First-principles data

Q: What does phonons alone in PBEsol, with the spins held in order, at 300 K give for Ce2Co15Al2 (space group R-3m, no. 166)?
A: The phonon-limited mean free path of electrons at 300 K is 5.1 nm and the phonon-limited resistivity at 300 K is 66.27 μΩ cm.

Q: What does phonons alone in PBEsol, with the spins held in order, at 300 K give for Fe8Al (space group I4/mmm, no. 139)?
A: The phonon-limited mean free path of electrons at 300 K is 6.7 nm and the phonon-limited resistivity at 300 K is 19.50 μΩ cm.

When MnAlGe (P4/nmm) is measured, the resistivity is 148 μΩ cm (in the basal plane, 300 K, four-probe).
Task: estimate the phonons alone in PBEsol, with the spins held in order, at 300 K result for Cu2Sb-type MnAlGe (space group P4/nmm, no. 129).
Answer: phonon-limited mean free path of electrons at 300 K 10.4 nm and phonon-limited resistivity at 300 K 42.97 μΩ cm

Q: What does phonons alone in PBEsol, with the spins held in order, at 300 K give for Fe5Ir (space group Cmmm, no. 65)?
A: The phonon-limited mean free path of electrons at 300 K is 7.4 nm and the phonon-limited resistivity at 300 K is 11.42 μΩ cm.

Task: estimate the phonons alone in PBEsol, with the spins held in order, at 300 K result for MnFe5Al6 (space group Cmmm).
Answer: phonon-limited mean free path of electrons at 300 K 5.07 nm and phonon-limited resistivity at 300 K 42.83 μΩ cm

Q: What does phonons alone in PBEsol, with the spins held in order, at 300 K give for Co3Ni8 (space group C2/m, no. 12)?
A: The phonon-limited mean free path of electrons at 300 K is 72.5 nm and the phonon-limited resistivity at 300 K is 1.98 μΩ cm.

Q: What does phonons alone in PBEsol, with the spins held in order, at 300 K give for MoMn2B4 (space group Immm, no. 71)?
A: The phonon-limited mean free path of electrons at 300 K is 15.1 nm and the phonon-limited resistivity at 300 K is 13.11 μΩ cm.

Q: What does phonons alone in PBEsol, with the spins held in order, at 300 K give for MnPd7 (space group Fm-3m, no. 225)?
A: The phonon-limited mean free path of electrons at 300 K is 18.4 nm and the phonon-limited resistivity at 300 K is 7.29 μΩ cm.